Computed values

Compound, Symmetry, Functional, Result, lab value
RaZrO3, No. 221, r²SCAN, modulus of elasticity in shear 100 GPa; elastic modulus (E) 248 GPa, -
D022 zirconium trialuminide, -, r²SCAN, "line resistivity at 8 nm linewidth and 300 K (square cross-section, r2SCAN) 28.5 μΩ-cm", -
Li5H4F, R3m, DD-r²SCANH, theoretical energy band gap 7.4 eV, -
RbCl3, No. 166, a fit to the RPA's screening (on r²SCAN's bands), range-separation parameter of the model dielectric function 1.25 Å⁻¹, -
K2RhGaH6, No. 225, r²SCAN, DOS effective mass of electrons mde 4.61 m₀; m*e along the lightest axis 0.28 m₀; electron effective mass in the heaviest direction 0.28 m₀; vertical energy gap from the conduction band edge to the next band up 1.13 eV; DOS effective mass md* for holes 0.35 m₀; effective hole mass mh* along the direction of smallest mass 0.11 m₀, -
Ca4Ni7Ge6, No. 229, r²SCAN, total magnetic moment per atom 0.0 Bohr magnetons per atom, -
CsCl-type TiOs, -, r²SCAN, elastic bulk modulus 264 GPa; modulus of elasticity in shear 147 GPa; elastic modulus (E) 372 GPa, -
barium perrhenate, No. 12, r²SCAN, mass per unit volume 5.49 g/cm3; cohesive energy Ec 5.82 eV atom⁻¹, BaRe2O8 (phase not stated): density 5.91 g/cm³
Hg3PoF6, No. 1, optB86b-vdW, mass per unit volume 7.63 g/cm3; decomposition energy ΔEd (compound minus competing phases) 27 meV per atom, -
NaAuBi, No. 216, GGA-PBEsol, twice the first moment of the Eliashberg function α²F(ω) 33 meV²; electron-phonon-coupling-weighted log-average phonon energy 7.8 meV, -
In2TaBrF6, No. 147, r²SCAN+rVV10, ΔEf -2.6 eV atom⁻¹, -
Li4MoRh6Sb6, No. 229, "a learned potential, quasi-harmonic to first order, on a structure that the potential relaxed and DFT didn't", "mean linear thermal expansivity at room temperature calculated with a machine-learned force field (MLFF) 8.8 ppm/°C; mean linear thermal expansion coefficient from 300 to 1000 K predicted by a machine-learning potential 9.4 ppm/°C; Grüneisen γ (300 K, ML potential) 1.43; thermal pressure coefficient at room temperature from a machine-learning potential 3.14 MPa/K; a-axis CTE at room temperature (MLIP) 8.8 ppm/°C; linear thermal expansion coefficient along the b axis at room temperature from a machine-learned potential 8.8 ppm/°C", -
LuScMg3Cd3, Pmm2, r²SCAN, mean atomic volume 22 Å³ per atom, -
RaIn2Sb2, No. 187, r²SCAN+rVV10, total magnetic moment per atom 0.0 Bohr magnetons per atom, -
Rb2ZrBr2Cl4, No. 87, r²SCAN, high-frequency dielectric constant 3.07, -
caesium manganese bromide, No. 194, r²SCAN+U+rVV10, mean atomic volume 32 Å³ per atom, volume 32.76 Å³/atom (diffraction)